Computed values

Formula & Symmetry & Case & Method & Result & experimental value \\
\hline
BHgO$_2$ & C2, No. 5 & - & r2SCAN+rVV10 & D$_{calc}$ 6.11 g/cc; E$_{compound}$ − E$_{competing}$ phases 54 meV per atom; cohesive energy 4.88 eV per atom & - \\
tetragonal InLiO$_2$ & - & - & r2SCAN+rVV10 & magnetization M 0.00 μ_B/atom & - \\
Bi$_2$ClIO$_2$ & P4mm, No. 99 & - & r2SCAN+rVV10 & mean atomic volume 21.6 Å³/atom & - \\
AlHTe$_2$ & Pm, No. 6 & - & r2SCAN+D4 & mean atomic volume 27.9 Å³/atom & - \\
Al$_2$Ge$_4$Sr$_3$ & C2/m, No. 12 & - & r²SCAN & mean atomic volume 24.6 Å³/atom & - \\
KN3 & R-3m & - & r²SCAN & formation energy per atom -0.13 eV per atom & KN3 (I4/mcm): formation enthalpy = -0.33 kcal/mol \\
Co$_2$Sn$_3$Te$_3$ & R-3, No. 148 & - & HSE06 & theoretical E$_g$ 0.83 eV & - \\
Br$_2$ClSb & Cc, No. 9 & - & PBE+D3, averaged at 300 K & average effective mass of holes 0.51 m₀ & - \\
Tl2TeO3 & P3 & temperature: 300, carriers: holes, doping: 19 & r2SCAN's bands with HSE06's correction to the gap (with spin-orbit coupling) & theoretical band gap including spin-orbit coupling 3.00 eV & - \\
Nb$_2$W & I4/mmm, No. 139 & - & GGA-PBEsol & magnetization M 0.00 μ_B/atom & - \\
Br$_4$ClInSn$_2$ & I4/mcm, No. 140 & - & HSE06 & theoretical E$_g$ 3.22 eV & - \\
NaTiO(PO4) & Cc & - & GGA-PBEsol & formation energy per atom -2.64 eV per atom & - \\
AsKSn & P6$_3$mc, No. 186 & - & r2SCAN, of the electrons alone, at long wavelengths & linear birefringence 0.673; refractive index (RI) 2.960 & - \\
S$_4$SiTi & C2/m, No. 12 & - & HSE06 & theoretical smallest direct gap 1.64 eV & - \\
CsRb$_2$ & P-3m1, No. 164 & - & r²SCAN & mean atomic volume 102.9 Å³/atom & - \\
O$_4$PbS & I4$_1$/a, No. 88 & - & r²SCAN & D$_{calc}$ 6.34 g/cc; cohesive energy 4.41 eV per atom & O4PbS (Pnma): density = 6.3 g/cm³, cohesive energy = 2390.4 kJ/mol (298.15 K, atomisation enthalpy at 298 K) \\
Li$_3$O$_2$PS$_2$ & P2$_1$/c, No. 14 & gap: G0W0, wavelength: 237, thickness: 500 & r2SCAN+rVV10 with independent particles and G0W0's gap & polarization-dependent absorption edge shift 0.30 eV; optical absorption coefficient α at 237 nm 0.00 per μm; theoretical maximum solar cell efficiency for a film 500 nm thick 0.0 %; high-frequency dielectric constant ε$_∞$ in the independent-particle approximation 3.37; V$_d$ 45.5 & - \\
Bi$_2$Hf & I4/mcm, No. 140 & - & r²SCAN & theoretical E$_g$ 0.00 eV & - \\
S$_3$ScY & Cmcm, No. 63 & - & r2SCAN+rVV10, averaged at 300 K & average effective mass of holes 0.64 m₀ & - \\
GeSSrTe & P2$_1$/m, No. 11 & - & r²SCAN & theoretical E$_g$ 0.82 eV & - \\
marcasite FeS$_2$ & Pnnm, No. 58 & temperature: 300, grain: 50 & r²SCAN & proportion of heat-carrying phonon scattering due to four-phonon interactions in an r2SCAN BTE calculation at 300 K 7 %; phonon mean free path at which the normalized cumulative κ$_L$ reaches 0.5 (BTE with r2SCAN, T = 300 K) 58.2 nm; κ$_L$/κ$_L$,bulk for a grain size of 50 nm (r2SCAN, 300 K) 45 % & - \\
PbFCl-type BaClH & - & - & HSE06 & theoretical smallest direct gap 4.43 eV & - \\
Al$_2$Re$_8$RuSi$_3$ & P4mm, No. 99 & - & r²SCAN & D$_{calc}$ 15.11 g/cc; E$_{compound}$ − E$_{competing}$ phases 5 meV per atom; cohesive energy 6.61 eV per atom; DOS at E$_F$ 0.26 per eV per atom & - \\
KSbSn & R-3m, No. 166 & - & r2SCAN+rVV10 & theoretical E$_g$ 0.63 eV & KSbSn (P63mc): band gap = 0.54 eV (powder, diffuse reflectance) \\
BaCdSbH & P3m1 & - & r²SCAN & magnetization M 0.00 μ_B/atom & - \\
cubic Na$_3$S$_4$Sb & - & - & r2SCAN+rVV10 & frequency of the softest optical mode at the Brillouin-zone center 63 cm⁻¹; max. Gamma-point phonon frequency (incl. LO/TO splitting) 400 cm⁻¹; mean infrared-active phonon frequency 78 cm⁻¹ & - \\
O$_6$ThTi$_2$ & P-31m, No. 162 & - & HSE06 & theoretical E$_g$ 4.89 eV & - \\
ClF$_3$Ge$_2$ & C222$_1$, No. 20 & - & r2SCAN+rVV10 & mean atomic volume 18.8 Å³/atom & - \\
Cl$_6$GaNb & R-3, No. 148 & - & r2SCAN+D4 & magnetization M 0.00 μ_B/atom & - \\
CsBF4 & F-43m & - & r2SCAN, of the electrons alone, at long wavelengths & refractive index (RI) 1.351; linear birefringence 0.000 & CsBF4 (barite type, Pnma): refractive index = 1.36 (at 589 nm, single value) \\
Nb6CO2 & P-31m & - & r²SCAN & D$_{calc}$ 8.05 g/cc; E$_{compound}$ − E$_{competing}$ phases 80 meV per atom; cohesive energy 6.87 eV per atom; DOS at E$_F$ 0.57 per eV per atom & - \\
Hf2ZrS & P-6m2 & - & r²SCAN & formation energy per atom -0.83 eV per atom & - \\